First-principles data

crystal, space group, system, method, remark, magnetic moment [μB/atom], measured
cubic Fe3CoSn4, Im-3m, -, r²SCAN, not the ground state, 0.65, -
TiW2Mn, -, "(110) film, about 9 Å thick, with Nb for the outermost Ti", PBEsol, -, 0.17, -
triclinic RhCo3Ag2, P1, -, HSE12s, -, 1.26, -
rhombohedral CaRuO3 (calcium ruthenium trioxide), R-3c, "(11-20) face, 11.0 Å thick film", r²SCAN, -, 0.40, -
hexagonal VPt3, P6_3/mmc, -, AM05, -, 0.13, "VPt3 (Cu3Au type, Pm-3m): saturation moment per atom = 0.0253 μB (atomically ordered)"
hexagonal Sc2Fe3Al, P6_3/mmc, "(10-10) face, 4.3 Å thick film", HSE06, -, 0.94, -
Ni7Cu2, P-31m, "(11-20) surface, 4.3 Å film", LDA, -, 0.47, -
tetragonal MgTi2Co3, P4/mmm, -, r²SCAN, -, 0.24, -
clinopyroxene CaFeGe2O6, -, "(001) face, 5.2 Å thick film", HSE06, -, 0.40, -
CeAl, -, "film with its surfaces parallel to the (110) planes, approx. thickness 9 Å, Y instead of the outermost Ce", PBEsol+SOC, -, 0.27, -
Hf2VPt, P4/mmm, "(110) surface, 9.2 Å film", r²SCAN, -, 0.63, -
tetragonal SmScGe, I4/mmm, -, r²SCAN, -, 2.02, saturation moment per atom = 0.06667 μB (approximate)
tetragonal Mn4Fe2GeSi, P-4m2, -, SOGGA11, -, 0.51, -
tetragonal BaWFeP2, I-4m2, "(100) face, 5.8 Å thick film", PBEsol, -, 0.33, -
trigonal Sn2NiF6, P-3, "(10-10) face, 20.3 Å thick film", r2SCAN+rVV10, -, 0.22, -
monoclinic Ca2CuF8, C2/m, -, r²SCAN, -, 0.09, -